First-principles data

Ta2Mo (P-3m1) was studied in rev-vdW-DF2 (remark: doubtful: it includes the strain energy of another functional's geometry), where its E$_{form}$ equals -0.1 eV per atom. Within PET-OMat-S (machine-learned potential), Sc6Ru2LiAg3 (I4mm) is found to have an E$_{form}$ of -0.4 eV per atom. Within GGA-PBEsol, Ti$_{5}$S$_{4}$ (I4/m, No. 87) is found to have an E$_{form}$ of -1.4 eV per atom. Within r²SCAN, Ta$_{4}$Si$_{2}$CN (P$\bar{3}$m1, No. 164) is found to have an E$_{form}$ of -0.6 eV per atom. In experiments on PdSi (Pnma), the formation enthalpy is -54 kJ/mol. Within r2SCAN-L, PdSi (Cmcm, No. 63) is found to have an E$_{form}$ of -0.2 eV per atom. Within LDA, Cu$_{2}$RuW (I4/mmm, No. 139) is found to have an E$_{form}$ of 0.3 eV per atom. Within r2SCAN+rVV10, Al$_{2}$V$_{5}$TiC$_{4}$ (P3m1, No. 156) is found to have an E$_{form}$ of -0.7 eV per atom. Within rVV10, GaScS$_{3}$ (P2$_{1}$/m, No. 11) is found to have an E$_{form}$ of -1.4 eV per atom. Within LDA, Al$_{2}$Ga$_{2}$NSb$_{3}$ (Cm, No. 8) is found to have an E$_{form}$ of -0.1 eV per atom. Within GGA-PBEsol, Na2HgSiS3Se (Cm) is found to have an E$_{form}$ of -0.8 eV per atom. Within GGA-PBEsol, Ag3Cu (Pm-3m) is found to have an E$_{form}$ of 0.1 eV per atom. Ni$_{2}$CoZr$_{3}$Si$_{3}$ (P$\bar{6}$2m, No. 189) was studied in BEEF-vdW, where its E$_{form}$ equals -0.8 eV per atom. Measurements on ZnSiP2 (I-42d) find a formation enthalpy of -123.9 kJ/mol, or -0.321 eV/atom. chalcopyrite-type ZnSiP$_{2}$ was studied in SevenNet-l3i5 (machine-learned potential), where its E$_{form}$ equals -0.3 eV per atom. Within MACE-MPA-0 (machine-learned potential), BiAlO$_{3}$ (C2/m, No. 12) is found to have an E$_{form}$ of -2.2 eV per atom. Within r²SCAN, YSc$_{5}$O$_{9}$ (P3m1, No. 156) is found to have an E$_{form}$ of -3.7 eV per atom. Within MACE-MPA-0 (machine-learned potential), BaLaZnIn3 (P3m1) is found to have an E$_{form}$ of -0.5 eV per atom. PbSnAu$_{2}$Li$_{2}$O$_{4}$ (C2, No. 5) was studied in r²SCAN, where its E$_{form}$ equals -1.1 eV per atom. Within AM05, Al$_{4}$Ba$_{2}$Si$_{3}$As (P$\bar{4}$m2, No. 115) is found to have an E$_{form}$ of -0.4 eV per atom. Within GGA-PBEsol, K3P (P63/mmc) is found to have an E$_{form}$ of -0.2 eV per atom. Sn$_{2}$Ag$_{3}$Au$_{3}$ (P$\bar{6}$m2, No. 187) was studied in SevenNet-l3i5 (machine-learned potential), where its E$_{form}$ equals 0.0 eV per atom. Within MACE-MPA-0 (machine-learned potential), Ir$_{3}$Ni$_{5}$Ta$_{4}$ (C2/m, No. 12) is found to have an E$_{form}$ of -0.4 eV per atom. SnZrS$_{2}$Te$_{2}$ (P3m1, No. 156) was studied in mBEEF (remark: doubtful: it includes the strain energy of another functional's geometry), where its E$_{form}$ equals -0.7 eV per atom. Within GGA-PBEsol, ZrK$_{2}$Cl$_{2}$I$_{4}$ (C2/m, No. 12) is found to have an E$_{form}$ of -1.6 eV per atom. Within RPA@r2SCAN, CuMgP (F$\bar{4}$3m, No. 216) is found to have an E$_{form}$ of -0.5 eV per atom. Within RPA@r2SCAN, Cr2CP2 (R-3m) (remark: doubtful: it includes the strain energy of another functional's geometry) is found to have an E$_{form}$ of -0.1 eV per atom. Na2TeCl4I2 (I4/m) was studied in HSE06 (remark: doubtful: it includes the strain energy of another functional's geometry), where its E$_{form}$ equals -1.0 eV per atom. GaIn$_{3}$Sb$_{2}$As$_{2}$ (P3m1, No. 156) was studied in mBEEF, where its E$_{form}$ equals -0.2 eV per atom. Experimentally, InCuSe2 (I-42d) has a formation enthalpy of -200 kJ/mol. α-InCuSe$_{2}$ was studied in r²SCAN, where its E$_{form}$ equals -0.6 eV per atom. Within r²SCAN, Pt$_{2}$ZrHfS$_{8}$ (C2/m, No. 12) (remark: doubtful: it includes the strain energy of another functional's geometry) is found to have an E$_{form}$ of -1.1 eV per atom. Within GGA-PBEsol, CaLuNO (Pmma) is found to have an E$_{form}$ of -2.3 eV per atom. Within optB88-vdW, Ge$_{3}$S$_{5}$Se (Cm, No. 8) (remark: doubtful: it includes the strain energy of another functional's geometry) is found to have an E$_{form}$ of -0.3 eV per atom. In experiments on Si3N4 (Fd-3m), the formation enthalpy is -776 kJ/mol, or -1.149 eV/atom (powder, oxide melt drop solution calorimetry). γ-Si$_{3}$N$_{4}$ (Fd$\bar{3}$m, No. 227) was studied in PET-OMat-S (machine-learned potential), where its E$_{form}$ equals -1.0 eV per atom.